Computed values

With DFT (r2SCAN), we obtain for Ti₄V₃ (#166) a V/N of 16.2 Å3/atom. Calculations on Mn2Ir (Cmmm) with DFT (r2SCAN) yield a V/N of 13.8 Å3/atom. With hybrid DFT (HSE06), we obtain for AgO (P21/c) a V/N of 14.0 Å3/atom. In experiments on it, the volume is 13.33 Å³/atom (diffraction). With r²SCAN+rVV10, we obtain for BiGaO3 (Pcca) a V/N of 13.7 Å3/atom. With DFT (r2SCAN), we obtain for MgCd₂Se₃ (#36) a V/N of 28.0 Å3/atom. Calculations on MnTi2S6 (C2/m) with DFT (r2SCAN) yield a V/N of 20.4 Å3/atom. With r²SCAN+rVV10, we obtain for Y₃InTe₂ (#12) a V/N of 29.5 Å3/atom. Calculations on Cu₂SnSe₂S (#9) with DFT (r2SCAN) yield a V/N of 22.1 Å3/atom. With DFT (r2SCAN), we obtain for CuNpTe₂ (#14) a V/N of 27.1 Å3/atom. With hybrid DFT (HSE06), we obtain for Sr₂(CN₂)F₂ (#164) a V/N of 16.9 Å3/atom. Calculations on LiGe₃SbTe₅ (#160) with r²SCAN+rVV10 yield a V/N of 27.4 Å3/atom. With DFT (r2SCAN), we obtain for monoclinic zirconium(IV) oxide (#14) a V/N of 11.8 Å3/atom. As measured, it has a volume of 11.70 Å³/atom (diffraction). With hybrid DFT (HSE06), we obtain for Ca₂BiH (#129) a V/N of 23.9 Å3/atom. Calculations on M'-type yttrium orthotantalate with DFT (r2SCAN) yield a V/N of 12.3 Å3/atom. In experiments on it, the volume is 12.21 Å³/atom (diffraction). Calculations on Rb₂SnO₂ (#19) with DFT (r2SCAN) yield a V/N of 24.4 Å3/atom. As measured, it has a volume of 24.10 Å³/atom (diffraction). Calculations on YSb3Se6 (P21/m) with r²SCAN+rVV10 yield a V/N of 27.7 Å3/atom.